According to DFT-r2SCAN, MnNb11As2Te14 in Pm has a maximum on-site magnetic moment of 4.05 Bohr magnetons, a μ_0M of 0.06 T, a magnitude of the spin polarisation P at the Fermi energy of 11 % and an energy gain of the FM state over the most stable alternative spin configuration of 6 meV per magnetic atom.
At the DFT-r2SCAN level, Cu9O2 in P-4m2 (remark: the magnetic order is undecided) shows a maximum on-site magnetic moment of 0.18 Bohr magnetons, a μ_0M of 0.03 T, a magnitude of the spin polarisation P at the Fermi energy of 2 % and an energy gain of the FM state over the most stable alternative spin configuration of 1 meV per magnetic atom.
At the DFT-r2SCAN level, Ni₁₂Pt₁₂B in Fmmm, #69 shows a maximum on-site magnetic moment of 1.04 Bohr magnetons, a μ_0M of 0.51 T, a magnitude of the spin polarisation P at the Fermi energy of 61 % and an energy gain of the FM state over the most stable alternative spin configuration of 27 meV per magnetic atom.
According to r2SCAN+U, Cu₃MoO₄ in P1̄, #2 has a maximum on-site magnetic moment of 1.09 Bohr magnetons and a μ_0M of 0.00 T.
At the DFT-r2SCAN level, MnAs in Fm-3m shows a maximum on-site magnetic moment of 3.99 Bohr magnetons, a μ_0M of 1.30 T, a magnitude of the spin polarisation P at the Fermi energy of 65 % and an energy gain of the FM state over the most stable alternative spin configuration of 42 meV per magnetic atom. Experimentally, MnAs (P63/mmc) has an ordered moment of 2.7 μB (powder, for Mn, 293 K, form factor extrapolated to H = 0, neutron diffraction). Experimentally, MnAs (hexagonal, P63/mmc) has a saturation magnetisation of 0.842 T.
At the DFT-r2SCAN level, Ti₁₅W₁₇ in Fm3̄m, #225 shows a maximum on-site magnetic moment of 1.14 Bohr magnetons, a μ_0M of 0.07 T, a magnitude of the spin polarisation P at the Fermi energy of 3 % and an energy gain of the FM state over the most stable alternative spin configuration of 16 meV per magnetic atom.
At the DFT-r2SCAN level, Na₂VO₃ in Cmc2₁, #36 (remark: the magnetic order is undecided) shows a maximum on-site magnetic moment of 0.73 Bohr magnetons, a μ_0M of 0.14 T and an energy gain of the FM state over the most stable alternative spin configuration of 0.0 meV per magnetic atom.
At the r2SCAN0 level, Sr3Y8MnF32 in Pm (remark: the magnetic order is undecided) shows a maximum on-site magnetic moment of 4.36 Bohr magnetons and a μ_0M of 0.10 T.
At the DFT-r2SCAN level, DyCo2Ga in Pmma (remark: 4f moments left out; the magnetic order is undecided) shows a maximum on-site magnetic moment of 1.88 Bohr magnetons, a μ_0M of 0.00 T, a magnitude of the spin polarisation P at the Fermi energy of 0.00 % and an energy gain of the FM state over the most stable alternative spin configuration of -2 meV per magnetic atom.
According to DFT-r2SCAN, FePd in C2/m, #12 has a maximum on-site magnetic moment of 3.24 Bohr magnetons, a μ_0M of 1.43 T, a magnitude of the spin polarisation P at the Fermi energy of 51 % and an energy gain of the FM state over the most stable alternative spin configuration of 19 meV per magnetic atom. When FePd (L1_0, P4/mmm) is measured, the saturation magnetisation is 1.382 T (298 K). When FePd (P4/mmm) is measured, the ordered moment is 3.01 μB (powder, for Fe, neutron diffraction at room temperature).
At the r2SCAN+U level, Mg₄CdV₃F₁₆ in Imm2, #44 (remark: the magnetic order is undecided) shows a maximum on-site magnetic moment of 2.28 Bohr magnetons, a μ_0M of 0.12 T and an energy gain of the FM state over the most stable alternative spin configuration of -1 meV per magnetic atom.
According to DFT-r2SCAN, Co₈Ir₁₅Zn₉ in P3m1, #156 (remark: the magnetic order is undecided) has a maximum on-site magnetic moment of 2.18 Bohr magnetons, a μ_0M of 0.63 T, a magnitude of the spin polarisation P at the Fermi energy of 14 % and an energy gain of the FM state over the most stable alternative spin configuration of 3 meV per magnetic atom.